| compound | symmetry | system | method | remark | valence band maximum below the vacuum level [eV] | experimental value |
|---|---|---|---|---|---|---|
| Cd4S2SeTe(010) slab | Cm | 6.4 Å thick film | DFT-r2SCAN | - | 6.0 | - |
| C | Fd-3m | (111) surface, 22.6 Å film, hydrogen-capped | r²SCAN+rVV10 | - | 3.4 | - |
| 3R-WS2 | - | two-dimensional structure, number of layers: 2 | DFT-PBE | doubtful | 5.2 | WS2 (R3m): ionisation energy = 5.74 eV (film, 1 layer) |
| SbVC2 | R3m | two-dimensional structure, number of layers: 3 | DFT (LDA) | doubtful | 5.9 | - |
| NaAgH2F4 | C2/m | (010) surface, 7.0 Å film | HSEsol | - | 7.3 | - |
| AlN(110) slab | F-43m | 6.2 Å thick film | RPBE | - | 5.7 | AlN (P63mc): ionisation energy = 9.5 eV (air-exposed epitaxial film, unchanged after sputter and anneal, synchrotron ARUPS) |
| chalcopyrite Ga0.5Al0.5P(110) slab | - | 5.8 Å thick film | DFT-PBE | - | 5.6 | - |
| RuSeTe(100) slab | Pmn2_1 | 9.8 Å thick film | DFT-r2SCAN | - | 5.0 | - |